Compound, Symmetry, Case, lab value, Theory, Remark, V/N [A^3/atom]
KCoO2, Cmme, -1% biaxial strain in the (110) plane, unstrained KCoO2 (P4/nmm): volume = 14.36 Å³/atom (diffraction), GGA-PBEsol, -, 14
In, Im-3m, -2% uniaxial strain along [111], unstrained In (I4/mmm): volume = 26.14 Å³/atom (diffraction), MS2, -, 26
rhombohedral BiLiSe3, R-3c, -, -, SevenNet-l3i5 (machine-learned potential), doubtful: it relaxed to a cell whose proportions differ from the given one's by over 8%, 26
β-mercuric sulfide, F-43m, -, volume = 25.05 Å³/atom (diffraction), GGA-PBEsol, doubtful, 26
tetragonal AgKTe, P4/nmm, +1% uniaxial strain parallel to [100], -, GGA-PBE, -, 32
rhombohedral BiIn5Sb4, R3m, biaxially strained by +2.4% in the (0001) plane, -, GGA-PBEsol, -, 36
tetragonal CuH4Pb, P4/mmm, -, -, AM05, -, 10
tetragonal Al3Ge2, P4/mbm, -, -, GGA-PBEsol, -, 18
vacancy-ordered double perovskite caesium hafnium iodide, -, -, volume = 43.46 Å³/atom (diffraction), MACE-MPA-0 (machine-learned potential), -, 48
monoclinic CdMg2O3, C2/m, -, -, GGA-PBEsol, -, 11
rhombohedral Cu3Zn, R-3m, -, -, GGA-PBEsol, -, 12
tetragonal AlFe2MnO6, P4/mmm, external pressure of 8 GPa, -, GGA-PBEsol, -, 9
trigonal Ge3Sn, P3m1, -, -, MACE-MPA-0 (machine-learned potential), -, 26
rhombohedral Hg2SeTe, R3m, -, -, RPBE, -, 35
monoclinic Al3As3GaP, Cm, +0.8% uniaxial strain parallel to [010], -, PET-MAD-S 1.6 (machine-learned potential), -, 22
cubic Bi4Cd3Nb2, P-43m, -, -, MACE-MPA-0 (machine-learned potential), -, 32
tetragonal Ag2H8InY, I-4, -, -, PET-MAD-S 1.6 (machine-learned potential), -, 11
monoclinic LaSe4V, P2/m, -, -, PBE+D3(BJ), -, 24
hexagonal NbP (niobium phosphide), P63/mmc, -, -, GGA-PBEsol, -, 16
orthorhombic AlNb2O8Sc, C222, -, -, PET-OMat-S (machine-learned potential), -, 13
LuInO3, R-3, -, -, SevenNet-0 (machine-learned potential), -, 14
tetragonal NbSe6Sr2Ti, P4/mmm, -, -, SevenNet-l3i5 (machine-learned potential), -, 26
orthorhombic AlCoNbNi, Pmmm, -, -, GGA-PBE, -, 13
orthorhombic B3CMnY, Pbam, -, -, GGA-PBE, -, 9